Calculated properties

As measured, VO2 (C2/m) has a volume of 11.42 Å³/atom (diffraction). Calculations on B-phase VO2 with PET-OMat-S (machine-learned potential) yield a V/N of 12.0 A^3/atom.
Calculations on intermetallic Sc3Cu2Ru (space group P-3m1) with GGA-PBE yield a V/N of 17.1 A^3/atom.